Computed values

We ran revPBE+D3 on rubidium lutetium selenide (RbLuSe2) in R-3m, #166 (+4.5% shear deformation between [11-20] and [1-100]) and found that its lowest optical phonon at the zone centre (negative if imaginary) is 59.48 cm⁻¹.
When W3MoSe4Te4 in Cm, #8 (+1.6% isotropic strain within the (100) plane) is calculated with MACE-MPA-0+D3(BJ) (machine-learned potential), the energy relative to the unstrained cell is 5.737 meV/atom and the mean in-plane stress, positive in tension is 2.113 GPa.
When SnSi4C2Ge3 in Cm, #8 (-1% isotropic strain within the (001) plane) is calculated with r2SCAN, the density of states within about 0.2 eV of the Fermi level is 0.044 states/eV per atom, the energy relative to the unstrained cell is 2.503 meV/atom and the mean in-plane stress, positive in tension is -2.312 GPa.
When tungsten molybdenum nitride (WMoN2) in P-6m2, #187 (same cell size and shape as TaMoN2) is calculated with PBE, the mean distance to the nearest neighbour is 2.187 Å and the mean distance from the W site to its 6 nearest neighbours is 2.198 Å.
We ran LDA on BaMn2As2 in I4/mmm (-1% biaxial strain in the (001) plane) and found that its largest spin moment on one atom is 2.802 μB. In the lab, unstrained BaMn2As2 (tetragonal ThCr2Si2-type, I4/mmm) shows an ordered moment of 3.88 μB (for Mn, 10 K, neutron powder diffraction).
When zirconium titanium oxide (ZrTi3O8) in P-4m2, #115 is calculated with GFN1-xTB (tight binding), the theoretical band gap is 1.6 eV.
We ran r2SCAN on HfTaAlC in P-3m1 (P-3m1 order with 0% unlike pairs) and found that its lattice constant a is 3.164 Å, its lattice constant c is 14.13 Å, its density is 10.80 g/cm³ and its mean distance to the nearest neighbour is 2.378 Å.
We ran MS2 on gallium aluminum arsenide (Ga3AlAs4) in Amm2, #38 (remark: doubtful: it includes the strain energy of another functional's geometry) and found that its energy relative to the Pmm2 order is -0.064 meV/atom.
We ran GFN1-xTB (tight binding) on Si3C5 in P-43m, #215 (-1.5% isotropic strain within the (001) plane) and found that its lowest optical phonon at the zone centre (negative if imaginary) is 352.2 cm⁻¹.
We ran LDA on As2S3 in R-3m, #166 and found that its theoretical smallest direct gap is 0.638 eV. When As2S3 (phase not stated) is measured, the smallest direct gap is 2.9 eV (single crystal, optical absorption and reflectivity).
When SnS2 in I4/m (-0.75% uniaxial strain along [001]) is calculated with SevenNet-0 (machine-learned potential), the energy relative to the unstrained cell is 0.220 meV/atom and the uniaxial stress, positive in tension is -0.337 GPa.
We ran rev-vdW-DF2 on orthorhombic SiSe2 in Ibam, #72 (-0.75% isotropic strain within the (001) plane) and found that its hole mass (harmonic mean over directions) is 1.163 m_e.
When Sn2AsBr in Amm2, #38 (uniaxially strained by +3% along [100], zero transverse strain) is calculated with LDA (remark: doubtful), the density of states within about 0.2 eV of the Fermi level is 0.085 states/eV per atom.
When hafnium zirconium oxide (HfZrO4) in Pmmn, #59 (+1% isotropic strain within the (001) plane) is calculated with PET-OMAD-S+D3(BJ) (machine-learned potential), the energy relative to the unstrained cell is 3.775 meV/atom and the mean in-plane stress, positive in tension is 5.527 GPa.
We ran r2SCAN on anti-Ruddlesden-Popper Sr4Sb2O in I4/mmm, #139 and found that its volume is 31 Å³/atom.
We ran SevenNet-0 (machine-learned potential) on lead hafnium titanium sulfide (Pb2HfTiS6) in Pmm2, #25 (remark: doubtful: it relaxed to a cell whose proportions differ from the given one's by over 8%) and found that its formation energy is -1.0 eV/atom.
When a free-standing 2D crystal of gallium sulfide (GaS) is calculated with SCAN, the ionization energy is 6.5 eV.
When cesium potassium chloride (CsK3Cl4) in Pm-3m, #221 (+0.8% isotropic strain within the (001) plane) is calculated with CHGNet 0.3.0 (machine-learned potential), the lowest optical phonon at the zone centre (negative if imaginary) is 29.79 cm⁻¹.
When lead hafnium niobium oxide (Pb2HfNbO6) in R3m, #160 is calculated with PBEsol, the density of states within about 0.2 eV of the Fermi level is 0.405 states/eV per atom and the energy relative to the P4/mmm structure is 2.95 meV/atom.
We ran r2SCAN+D3(BJ) on cesium rubidium iodide (Cs2RbI3) in I4/mmm, #139 (remark: doubtful: it includes the strain energy of another functional's geometry) and found that its formation energy is -2.0 eV/atom.
We ran SevenNet-l3i5 (machine-learned potential) on Mo2Al in Fm-3m and found that its volume is 18 Å³/atom.
When GeTi3O8 in P312, #149 (uniaxially strained by -4.5% along [0001], zero transverse strain) is calculated with r2SCAN, the theoretical smallest direct gap is 4.203 eV.
When PbSnCSe in R3m, #160 (P = 2 GPa) is calculated with HSE06, the theoretical smallest direct gap is 1.332 eV.
When AlB2-type CrB2 in P6/mmm (at 8 GPa) is calculated with AM05, the density of states within about 0.2 eV of the Fermi level is 0.745 states/eV per atom, the mean Fermi velocity is 3.079 10⁵ m/s, the spin polarisation near the Fermi level is 19.73 % and the largest spin moment on one atom is 0.152 μB. As measured, CrB2 (P6/mmm) has an ordered moment of 0.5 μB (for Cr, in a cycloidal order, by neutron scattering, on a very thin sample).